{"formula": "ordered In0.5Al0.5P0.25Sb0.75", "sg": "Pmm2, no. 25", "xc": "MACE-MPA-0+D3(BJ) (machine-learned potential)", "bulk modulus [GPa]": 57}
{"formula": "ordered W0.5Mo0.5S1.5Se0.5", "sg": "P3m1, no. 156", "case": "under uniaxial strain of -3% in the [1-100] direction", "xc": "PBE+D3(BJ)", "hole mass (harmonic mean over directions) [m_e]": 0.901, "energy relative to the unstrained cell [meV/atom]": 11.82, "uniaxial stress, positive in tension [GPa]": -7.065}
{"formula": "SrAu2S4", "sg": "I41/a, no. 88", "xc": "DFT-PBEsol", "hole mass (harmonic mean over directions) [m_e]": 1.635}
{"formula": "B2 nickel monoaluminide", "measured": "volume = 11.96 Å³/atom (diffraction)", "xc": "DFT-r2SCAN", "volume [Å³/atom]": 11.7}